First-principles data

Calculations on silver(I,III) oxide (space group P21/c, no. 14) with r2SCAN yield a net moment of 0.00 μB per atom.
With r2SCAN, we obtain for LaYCrO6 (space group C2) a volume of 13.3 Å³ per atom.
With r2SCAN, we obtain for yttrium cobaltite (space group Cc, no. 9) an energy of formation of -2.49 eV per atom.
Calculations on brannerite-type MnV2O6 (space group C2/m) with r2SCAN+U yield a density of 4.13 g/cm³ and an energy above competing phases of -16 meV/atom.
Calculations on Na4CaSI4 (space group I4/mmm, no. 139) with r2SCAN yield a shear modulus of 14 GPa and a Young's modulus of 34 GPa.
With r2SCAN+rVV10, we obtain for Cu3In3Ga2P2S6 (space group P-42c, no. 112) a shear modulus of 33 GPa and a Young's modulus of 87 GPa.
With r2SCAN+U, we obtain for TiNb2O4 (space group Cm, no. 8) a volume of 12.0 Å³ per atom.
Calculations on CoNiIr3In2 (space group Pm, no. 6) with r2SCAN yield a density of 13.61 g/cm³, an energy above competing phases of 51 meV/atom, a cohesive energy of 5.16 eV/atom and a states at Fermi level of 0.81 per eV per atom.
Calculations on Rb2BeO2 (space group I4/mmm, no. 139) with r2SCAN yield a volume of 20.9 Å³ per atom.
With r2SCAN, we obtain for Al2TaO5 (space group P1, no. 1) a density of 6.71 g/cm³ and an energy above competing phases of 70 meV/atom.
Calculations on the (021) surface of CdSnSb2 (space group P21/c) with r2SCAN+rVV10 (remark: perhaps lowered by a distortion) yield a surface energy of 0.38 J/m².
Calculations on NaMnAs (space group P4/nmm, no. 129) with r2SCAN yield a net moment of 0.00 μB per atom.
Calculations on Mg4HfN4 (space group Pnnm, no. 58) with r2SCAN yield a density of 4.98 g/cm³, an energy above competing phases of 72 meV/atom and a cohesive energy of 4.78 eV/atom.
With r2SCAN+rVV10, we obtain for ScGe3As5 (space group P21/m) a volume of 24.4 Å³ per atom.
With r2SCAN, we obtain for the (0 2 1) ScNb3Mn4Be4 surface (space group Pmm2, no. 25) a surface energy of 2.27 J/m².
With r2SCAN, we obtain for Ba5P2F4 (space group P3m1, no. 156) a shear modulus of 13 GPa and a Young's modulus of 35 GPa.
With r2SCAN, we obtain for BaCu4O5 (space group C2/m, no. 12) a largest atomic moment of 0.57 μB, a magnetisation of 0.00 T, a size of the spin polarisation at Fermi level of 0.00 % and a lead of parallel spins over the best other order of -38 meV per magnetic atom.
With r2SCAN, we obtain for TiNiGe (space group Pnma, no. 62) a volume of 13.7 Å³ per atom.
Calculations on In5Ge3 (space group P-3m1, no. 164) with PBEsol yield an energy of formation of 0.05 eV per atom.
Calculations on ScW (space group P4/mmm, no. 123) with r2SCAN yield a net moment of 0.00 μB per atom.
Calculations on Ge2Te3 (space group R-3m) with rev-vdW-DF2 yield a volume of 27.2 Å³ per atom.
Experiment gives LaAlO3 (Pm-3m) a volume of 11.11 Å³/atom (diffraction). With r2SCAN, we obtain for LAO (space group C2/m, no. 12) a volume of 18.8 Å³ per atom.
Calculations on Ti2AuGa (space group Cmcm, no. 63) with r2SCAN yield a density of 9.21 g/cm³, an energy above competing phases of -12 meV/atom, a cohesive energy of 4.42 eV/atom and a states at Fermi level of 0.42 per eV per atom.
With r2SCAN+rVV10, we obtain for Th3P4-type Th3As4 a shear modulus of 58 GPa and a Young's modulus of 146 GPa.